Simulation summary

HSE06 hybrid DFT run on anti-La2O3-type trimagnesium dinitride finished: computed smallest direct gap = 2.835 eV [lab value: Mg3N2 (Ia-3): band gap = 2.8 eV]
HSE06 hybrid DFT run on Zn2LaBiO6 in R-3 finished: computed smallest direct gap = 3.477 eV
GGA-PBEsol run on calcium metatantalate in P4/mmm, lattice parameters set to SrTa2O6 values finished: computed smallest direct gap = 2.679 eV
HSE06+D3(BJ) run on C6Cl4O2 in P21/c, at a pressure of 1.5 GPa finished: computed smallest direct gap = 2.434 eV, hole eff. mass (directional harmonic avg.) = 2.262 m0
GGA-PBEsol run on ordered Ba0.5Sr0.5Al2S4 in C222 finished: computed smallest direct gap = 3.726 eV
HSE06 hybrid DFT run on Sr3Cu2Zn2As4 in P-3m1, +2.4% biaxial strain in the (0001) plane, other dimensions held (remark: doubtful) finished: computed smallest direct gap = 0.388 eV
vdW-DF3-opt2 run on lanthanum orthotantalate in Cmc21, under uniaxial strain of +3% in the [100] direction finished: computed smallest direct gap = 3.270 eV
HSE06 hybrid DFT run on Zn2Pb3S3Se2 in Imm2 finished: computed smallest direct gap = 0.969 eV